Computed values

Y6C3SeS2 in C2/m; r²SCAN shifted to the HSE06 gap; refractive index in the long-wavelength limit: 3.55; high-frequency dielectric constant ε∞: 12.6; real refractive index (589 nm): 3.21; birefringence Δn at long wavelengths: 0.310; refractive-index anisotropy at 589 nm: 0.253; absorption threshold for vertical transitions at α = 1 μm⁻¹: 0.72 eV
Mg2Ti2Ir3 in R-3m; r²SCAN (remark: metallic, and in good metals electrons carry most of the heat); bulk/shear modulus ratio: 2.25; speed of longitudinal sound waves: 4.65 km/s; speed of sound (transverse waves): 2.46 km/s; mean sound speed: 2.75 km/s; Debye characteristic temperature: 320 K; minimal lattice thermal conductivity (k_min): 0.81 W/(m K)
FeB in Cmcm; r²SCAN; modulus of rigidity (G): 179 GPa; modulus of elasticity: 436 GPa; Poisson coefficient: 0.22; density: 6.87 g/cm3; bulk modulus −V(∂P/∂V): 255 GPa; universal anisotropy index A^U: 0.11 [experiment: FeB (Pnma): Young's modulus = 343.23 GPa (293 K), Poisson's ratio = 0.15, density = 6.75 g/cm³, bulk modulus = 248 GPa (powder, X-ray diffraction in a diamond anvil cell to 24 GPa)]
Co3PdTe8 in C2/m; r²SCAN+rVV10; elastic stiffness constant C44: 32.9 GPa; elastic stiffness constant C55: 17.8 GPa; elastic stiffness constant C66: 17.6 GPa; elastic stiffness constant C15: -0.7 GPa; elastic stiffness constant C25: 11.7 GPa; elastic stiffness constant C35: -12.9 GPa
Ac3SbS6 in Cmc21; r²SCAN+rVV10; average Bader volume of Ac: 24.9 Å3; average Bader volume of Sb: 25.3 Å3; average Bader volume of S: 32.5 Å3
CsRb3Cl4 in Pm-3m; r²SCAN+rVV10; V/N: 37.0 Å3/atom
FePd2Te2 in Ibam; r²SCAN; Te 5p PDOS per atom integrated over occupied states: 4.2; occupied Te 5p band center relative to the Fermi level: -3.62 eV
LaSc8 in I4/mmm; r²SCAN; electron population outside the atomic regions per formula unit: 0.17